Within PBE, Ba2AlTaO6 [P4/mmm] is found to have an electron effective mass of 0.44 m_e.
hcp Cu (-2.4% (11-20) biaxial strain) was studied in WC (remark: doubtful), where its strain energy Es equals 10.46 meV atom⁻¹.
alpha-CsSnI3 was studied in HSE06@PBE, where its computed VBM–CBM gap equals 0.62 eV.
InGaAl2N4 [Pm] (-1% (001) biaxial strain) was studied in PBE, where its lattice constant a equals 5.213 angstrom, its unit-cell parameter b equals 3.214 angstrom, its unit-cell parameter c equals 5.725 angstrom, its ρ equals 5.099 g/cm³, its average nearest-neighbor distance equals 1.929 angstrom and its shortest bond length from In to its first coordination sphere equals 2.101 angstrom.
Within PBE, CoH [Fm-3m] is found to have a volume per atom of 6.3 Å^3/atom.
Within PET-OMAD-S (machine-learned potential), YNbO4 [P2_1/c] (+2.4% axial strain in the [001] direction) is found to have a strain energy Es of 3.099 meV atom⁻¹ and a σ (uniaxial, tension positive) of 3.253 GPa.
Within PET-OMat-S (machine-learned potential), LiSc [P4/nmm] (P4/nmm order with 17% unlike pairs) is found to have a volume per atom of 22.4 Å^3/atom.
Within PW91, AsVSe4 [P-6m2] is found to have a magnetic moment per atom of 0.15 μB per atom.
Within PBE+D3(BJ), WReS2Te2 [Pm] is found to have a ρ of 9.143 g/cm³, an average nearest-neighbor distance of 2.495 angstrom, a lattice constant a of 5.786 angstrom, a unit-cell parameter b of 3.249 angstrom, a unit-cell parameter c of 13.35 angstrom and a conventional-cell β of 93.84 °.
BiTiO3 [R3m] (at 2.5 GPa) was studied in PBE, where its electronic DOS in a window of about ±0.2 eV centered on the Fermi energy equals 0.563 states/eV per atom.
ordered PtS0.5Se1.5 [P3m1] was studied in r2SCAN (remark: doubtful), where its electronic DOS in a window of about ±0.2 eV centered on the Fermi energy equals 0.152 states/eV per atom.
Experiment gives unstrained PtS (P42/mmc) a volume of 18.36 Å³/atom (diffraction). Within PBEsol, tetragonal PtS (-1% (001) biaxial strain) is found to have a volume per atom of 18.1 Å^3/atom.
GeSi2N4 [Pm] (+3% uniaxial strain along [100], other dimensions held) was studied in PBEsol, where its average nearest-neighbor distance equals 1.771 angstrom, its shortest bond length from Ge to its first coordination sphere equals 1.809 angstrom and its first-shell Ge bond distance (max.) equals 1.861 angstrom.
Within MACE-MPA-0 (machine-learned potential), MgGeCSe [R3m] is found to have a formation energy from the elements of 0.27 eV/atom.
Within HSE06@PBE, BaPbHfZrO6 [Pmmm] (-1% axial strain in the [010] direction) is found to have a computed direct gap Eg,dir of 4.812 eV.
Within PBE+U, RuV3O9 [C2/c] is found to have a formation energy from the elements of -2.13 eV/atom.
Within PBE, ordered ZnSe0.25Te0.75 [P3m1] is found to have a computed direct gap Eg,dir of 0.711 eV.
Within PBEsol, tetragonal SrC2 (+2% axial strain in the [001] direction) is found to have a strain energy Es of 3.761 meV atom⁻¹ and a σ (uniaxial, tension positive) of 3.314 GPa.
PbGe4Se3Te2 [R3m] (+2.4% biaxial strain in the (0001) plane) was studied in r2SCAN, where its lattice strain Δd/d0 of the (0001) planes equals -2.817 %.
Ga2SeTe2 [R-3m] was studied in PBE+D3(BJ), where its electronic DOS in a window of about ±0.2 eV centered on the Fermi energy equals 0.380 states/eV per atom.
Within SevenNet-l3i5 (machine-learned potential), rock-salt ZrN (+1.5% (110) biaxial strain) is found to have a strain energy Es of 6.939 meV atom⁻¹ and a half-trace of the in-plane stress tensor (compression negative) of 5.896 GPa.
Within r2SCAN, InGa5As6 [P3m1] (-3% axial strain in the [0001] direction) is found to have a computed VBM–CBM gap of 0.45 eV.
HfTa2C2Si [P-3m1] (at 5 GPa) was studied in PBEsol, where its computed VBM–CBM gap equals 0.00 eV.
Pb2ScTaO6 [Pmm2] was studied in r2SCAN+rVV10 (remark: doubtful), where its hole effective mass (harmonic mean over directions) equals 0.617 m_e.
Experimentally, unstrained Ba2ZrTiO6 (alloy, Pm-3m) has a band gap of 3.3 eV (diffuse reflectance). Ba2ZrTiO6 [Amm2] (-3% (001) biaxial strain) was studied in HSE06, where its computed VBM–CBM gap equals 4.34 eV.
Within MACE-MPA-0 (machine-learned potential), WNiGe [P4/nmm] is found to have a softest optical mode frequency at q = 0 (negative if unstable) of 46.56 1/cm.
MnPb [P2_13] was studied in r2SCAN, where its electronic DOS in a window of about ±0.2 eV centered on the Fermi energy equals 0.645 states/eV per atom, its spin polarization near the Fermi level equals -42.29 % and its maximum local spin moment equals 3.799 μ_B.
Within rigid-ion Morse (force field), MgZnSnGeO6 [R3] (at 2 GPa) is found to have a volume per atom of 10.4 Å^3/atom.
Within r2SCAN, ordered Si2.5Ge0.5C2 [Imm2] (-1% axial strain in the [010] direction) is found to have a volume per atom of 11.9 Å^3/atom.
Within MACE-MPA-0 (machine-learned potential), TiCoGe [P-62m] (+0.75% biaxial strain in the (0001) plane) is found to have a volume per atom of 13.9 Å^3/atom.
ordered Hf0.25Ti0.75Si [Pmc2_1] was studied in r2SCAN, where its electronic DOS in a window of about ±0.4 eV centered on the Fermi energy equals 0.356 states/eV per atom and its ΔE vs. P21/m order equals 2.807 meV atom⁻¹.
CsW2O6 [Fd-3m] was studied in PW91 (remark: doubtful: it includes the strain energy of another functional's geometry), where its formation energy from the elements equals -2.22 eV/atom.